formula, space group, case, functional, remark, result, experiment
CuCd2GaTe4(110) surface, I-4, -, r2SCAN, -, γ_surf 0.52 J/m2, -
YMoB4, Pbam, -, "G0W0@r2SCAN, before the exciton", -, "theoretical E_g (G0W0, no excitonic correction) 0.39 eV", -
Cu16Mg7FeO32, P1, -, HSE06, -, density ρ 4.58 g/cm³; decomposition energy ΔE_d (compound minus competing phases) 160 meV/atom, -
Ni2Mn3O8, R-3m, "neutral Ni vacancy, Ni-rich", r2SCAN+U, -, E_f 4.64 eV, -
Bi2SiO5 (bismuth metasilicate), Cmc21, neutral vacancy on the O sublattice, r2SCAN, -, change in net magnetic moment per vacancy 0.00 μB, -
W5Mo4, I4/mmm, -, "r2SCAN, from the Fermi surface", -, average plasma frequency 7.32 eV, -
La2CrO6, C2/c, -, derived from a search for surface states (r2SCAN), may differ on a face or cut of like energy, surface-to-bulk band gap ratio (semilocal DFT) 81 %, -
Ba2NiUO6, Fm-3m, -, r2SCAN, -, theoretical energy band gap 1.37 eV, -
Pd3Hg(001) surface, I4/mmm, -, r2SCAN, -, γ_surf 1.42 J/m2, -
Ba2LuCuO4, P4/mmm, -, "the study of doping limits (r2SCAN, against HSE06's band edges)", -, n-type Fermi-level pinning position below the conduction band edge 1.056 eV; p-type Fermi level limit above E_v 0.91 eV, -
Ca2ZnN2, I4/mmm, -, HSEsol, -, "theoretical smallest direct band-gap energy E_g,dir 1.99 eV; density ρ 3.69 g/cm³; decomposition energy ΔE_d (compound minus competing phases) -85 meV/atom", "smallest direct gap = 1.9 eV (crystalline Ca2ZnN2, powder)"
LuMn6Ge6, P6/mmm, -, r2SCAN, -, minimum anti-site pair energy 2.41 eV, -
TbNiZn, P-62m, -, r2SCAN, -, density ρ 8.93 g/cm³; decomposition energy ΔE_d (compound minus competing phases) 4 meV/atom; density of states at the Fermi level 0.69 per eV per atom, -
AgCuCdSiTe4, I-4, substitutional As impurity at the Te site, "the study of a defect (r2SCAN+rVV10, against HSE06's band edges)", -, "defect formation energy E_f (E_F at midgap, most favorable chemical potentials) 0.65 eV", -
Ta4NbGe3, I4/mcm, -, r2SCAN, -, shear modulus 117 GPa; tensile modulus 297 GPa, -
Sc4Mg3Cu, P4/mmm, -, r2SCAN, -, average energy of a set of vacancies 1.58 eV, -
zinc-blende InAs, F-43m, -, evGW0, -, theoretical energy band gap 0.38 eV, band gap = 0.35 eV (298 K)
LuHfN2(10-17) surface, R-3m, -, r2SCAN, -, E_vac − E_F 2.79 eV, -
Mn5B3, I4/mcm, -, r2SCAN, -, theoretical energy band gap 0.00 eV, -
PdSbO4, P21/c, -, HSE06, -, "theoretical smallest direct band-gap energy E_g,dir 1.39 eV", -
Y16Hf15MoO56, R-3m, -, r2SCAN, -, density ρ 7.42 g/cm³; decomposition energy ΔE_d (compound minus competing phases) 39 meV/atom; cohesive energy 7.48 eV atom⁻¹, -
LaScSe3, Pnma, -, HSE06+D3, -, "theoretical smallest direct band-gap energy E_g,dir 0.55 eV; theoretical fundamental gap including spin–orbit effects 0.48 eV; density ρ 6.03 g/cm³; decomposition energy ΔE_d (compound minus competing phases) -8 meV/atom", -
La3Co2Al3, C2/m, -, "r2SCAN, from the Fermi surface", -, average plasma frequency 2.38 eV, -
FeCo10B3, Fm-3m, dilute Ru impurity, r2SCAN, -, solution energy of Ru relative to its pure element 0.02 eV; heat of solution of ruthenium at its solubility limit 0.16 eV; misfit volume of Ru 0.4 Å^3, -
Co7Ni5, Pmm2, -, r2SCAN, -, volume per atom 10.6 Å^3/atom, -
Hf2ZnAl3, R-3m, -, r2SCAN, -, volume per atom 16.7 Å^3/atom, -
Tl2CuNbS4, C2/c, -, r2SCAN, -, volume per atom 26.3 Å^3/atom, -
A-lanthanum sesquioxide(01-11) surface, -, -, r2SCAN+rVV10, -, γ_surf 0.94 J/m2, -
K4Hf5O12(10-11) surface, P-3m1, -, r2SCAN+rVV10, -, ionization potential (IP) 4.91 eV, -
CaLaIn, P63/mmc, -, r2SCAN, -, shear modulus 27 GPa; tensile modulus 65 GPa, -
Al4SnC4, P63mc, -, HSE06, -, theoretical energy band gap 1.47 eV, -
SmCuSn, P63mc, -, r2SCAN, -, formation energy per atom -0.68 eV atom⁻¹, -